Simulation summary

## TaNb4VN6 [P-6, #174]
CHGNet 0.3.0 (machine-learned potential) results
volume: 11.3 Å³/atom

## MnS [P6_3/mmc, #194]
PET-OMat-S (machine-learned potential) results
volume: 15.1 Å³/atom
observed: MnS (F-43m): volume = 21.95 Å³/atom (diffraction)

## TaV2MoS6 [R3]
PBE results
remark: not the ground state
volume: 17.0 Å³/atom

## R8 Ge [R-3]
PET-OMAD-S (machine-learned potential) results
volume: 20.4 Å³/atom
observed: Ge (Fd-3m): volume = 22.64 Å³/atom (298 K, diffraction)

## Hg4S2SeTe [P3m1], P3m1 order with 10% unlike pairs
r2SCAN results
volume: 29.3 Å³/atom

## AuBiTe2 [P3m1, #156]
PET-OMat-S (machine-learned potential) results
volume: 37.9 Å³/atom

## zinc-blende GaSb, (001) plane strained biaxially by +1%
PBE results
volume: 30.3 Å³/atom

## h-ScN [P6_3/mmc, #194]
PET-OMAD-S (machine-learned potential) results
volume: 13.1 Å³/atom
observed: ScN (Fm-3m): volume = 10.94 Å³/atom (diffraction)

## cubic CaTiO3 [Pm-3m, #221]
PET-OMat-S (machine-learned potential) results
volume: 11.8 Å³/atom
observed: CaTiO3 (Pnma): volume = 11.17 Å³/atom (diffraction)

## NbCoNiAl [P4mm, #99]
PET-OMat-S (machine-learned potential) results
volume: 13.0 Å³/atom

## TaNbSi2 [R-3m], at 20 GPa
PET-MAD-S 1.6 (machine-learned potential) results
volume: 15.1 Å³/atom

## PbSi5N8 [I-4, #82]
PET-MAD-S 1.6 (machine-learned potential) results
volume: 10.7 Å³/atom

## tetragonal rutile SnO2, (110) plane strained biaxially by +1%
r2SCAN results
volume: 12.3 Å³/atom
observed: unstrained SnO2 (P42/mnm): volume = 11.92 Å³/atom (diffraction)

## Zn4Te2SSe [C2, #5], Amm2-type ordering
AM05 results
volume: 24.5 Å³/atom

## cubic GeTe [Fm-3m, #225]
revTPSS results
volume: 26.2 Å³/atom
observed: volume = 27.27 Å³/atom (diffraction)

## W3Mo [Pm-3n]
PBEsol results
volume: 15.8 Å³/atom